1. GaAl3N4 [P3m1, No. 156], +0.75% uniaxial strain along [0001]: PBEsol on HSE06 bands+SOC electron mobility at 300 K (mean over directions) 942.0 cm²/(V s), electron mobility at 300 K (along the stress) 772.8 cm²/(V s), electron mobility at 300 K (across the stress, on average) 1027 cm²/(V s), hole mobility at 300 K (mean over directions) 26.07 cm²/(V s), hole mobility at 300 K (along the stress) 0.303 cm²/(V s), hole mobility at 300 K (across the stress, on average) 38.96 cm²/(V s); vs observed: Al0.75Ga0.25N (alloy, P63mc): electron mobility 26 cm²/(V s) (film, doped, 5.6e+18 carriers per cm³, 295 K, Hall mobility, Hall effect)
2. silicon diselenide [I-42d, No. 122], at 1.5 GPa: PBEsol lowest optical phonon at the zone centre (negative if imaginary) 70.79 cm⁻¹, mean lattice thermal conductivity at 300 K 4.597 W/(m K), lattice thermal conductivity across the c axis at 300 K 4.111 W/(m K), lattice thermal conductivity along the c axis at 300 K 5.567 W/(m K), mean lattice thermal conductivity at 300 K with a single isotope of each element 4.770 W/(m K)
3. 2H-YCuO2 [P63/mmc]: MS-PBEl formation energy -2.36 eV per atom
4. VZn3 [Pm-3m, No. 221]: PET-OMAD-S (machine-learned potential) (remark: without LO-TO splitting) highest zone-center phonon 276 cm⁻¹